BaZnO2 (P3121), -3% uniaxial strain along [1-100]; r2SCAN; cell volume per atom 16.6 A^3/atom [experimental value: unstrained BaZnO2 (P3121): volume = 17.00 Å³/atom (diffraction)]
Be1 Mn3 S4 (Cm, no. 8); HSEsol; cell volume per atom 19.5 A^3/atom
MgIn2ZnF6 (Fm-3m); PET-MAD-S 1.6 (machine-learned potential); cell volume per atom 13.8 A^3/atom
alpha-NaAlO2 (R-3m, no. 166); MACE-MPA-0 (machine-learned potential); cell volume per atom 9.8 A^3/atom
Cu2 Ge1 S1 Te2 (Cm, no. 8); r2SCAN; cell volume per atom 23.8 A^3/atom
La1 Lu1 O2 (R-3m, no. 166); r2SCAN+rVV10; cell volume per atom 14.8 A^3/atom
Cl6 Fr1 Rb1 Ti1 (F-43m, no. 216); r2SCAN; cell volume per atom 30.3 A^3/atom
Ir5 Pt1 (Cmmm, no. 65), +1% biaxial strain in the (001) plane; r2SCAN; cell volume per atom 14.5 A^3/atom
P2 S1 Se2 (R-3m, no. 166); optB86b-vdW; cell volume per atom 19.9 A^3/atom
ordered Ti0.5Zr1.5Ga (Fmm2, no. 42); MACE-MPA-0 (machine-learned potential); cell volume per atom 19.5 A^3/atom
Mo1 Nb2 Si6 (C222, no. 21); PBEsol; cell volume per atom 14.0 A^3/atom
ordered Ba0.5Ca0.5Te (R-3m, no. 166); r2SCAN; cell volume per atom 38.0 A^3/atom
HfIn2Zn (I-4m2); HSE06; cell volume per atom 20.7 A^3/atom
Ag1 Ti3 (P6_3/mmc, no. 194); PBEsol; cell volume per atom 16.5 A^3/atom [experimental value: Ag1 Ti3 (P4/mmm): volume = 17.31 Å³/atom (diffraction)]
Al2 Cr1 Zn1 (I-4m2, no. 119); HSE06 (remark: doubtful: a missing or small moment may come from starting with too little spin, or none); cell volume per atom 13.4 A^3/atom
Ca1 La1 O6 Ti2 (R32, no. 155); PBEsol; cell volume per atom 11.6 A^3/atom
Pd1 Rh2 Zr1 (P4/mmm, no. 123); r2SCAN; cell volume per atom 15.4 A^3/atom
Bi1 Sb1 Se6 Sn3 (P312, no. 149); r2SCAN+rVV10; cell volume per atom 28.7 A^3/atom
C2HgN2 (I-42d), at 0.5 GPa; PET-OMAD-S+D3(BJ) (machine-learned potential); cell volume per atom 18.8 A^3/atom [experimental value: C2HgN2 (I-42d) at ambient pressure: volume = 20.64 Å³/atom (diffraction)]
S1 Sc4 Se3 Te2 (C2, no. 5), -2% biaxial strain in the (010) plane; HSE03+SOC; cell volume per atom 25.9 A^3/atom
Ti1 W1 (Cmmm, no. 65); LDA; cell volume per atom 15.2 A^3/atom
Ge1 Nb4 Si3 Te4 (I-42m, no. 121); optB88-vdW; cell volume per atom 22.2 A^3/atom
wurtzite InN (P63mc), -1.5% biaxial strain in the (10-10) plane; GFN1-xTB (tight binding); cell volume per atom 17.1 A^3/atom [experimental value: unstrained InN (P63mc): volume = 15.39 Å³/atom (diffraction)]
La3Ag2Al (P-3m1); PET-OMAD-S (machine-learned potential); cell volume per atom 26.6 A^3/atom
Cu1 Ga1 Ni2 (P4/mmm, no. 123); OFR2; cell volume per atom 11.2 A^3/atom
RhCoPd2As2 (P-4m2); r2SCAN+rVV10; cell volume per atom 14.5 A^3/atom
Hg2 S2 Se2 Ti1 (Fmm2, no. 42); HSE06; cell volume per atom 27.7 A^3/atom
HBr phase III (Cmc2_1, no. 36), at 1.5 GPa; vdW-DF-cx; cell volume per atom 18.5 A^3/atom [experimental value: HBr (Cmc21) at ambient pressure: volume = 23.36 Å³/atom (diffraction)]
Ir1 Mo1 O6 Ru1 (P3m1, no. 156), +0.5% biaxial strain in the (0001) plane; mBEEF; cell volume per atom 9.7 A^3/atom
Ag1 Al1 Ir1 Nb1 (F-43m, no. 216); LDA; cell volume per atom 15.3 A^3/atom
Fe3 Ge1 (Pm-3m, no. 221), -0.8% biaxial strain in the (001) plane; mBEEF; cell volume per atom 11.9 A^3/atom [experimental value: unstrained Fe3 Ge1 (P63/mmc): volume = 12.21 Å³/atom (diffraction)]
2H-AlN, -2.25% biaxial strain in the (11-20) plane; PBEsol; cell volume per atom 10.2 A^3/atom [experimental value: unstrained AlN (P63mc): volume = 10.43 Å³/atom (diffraction)]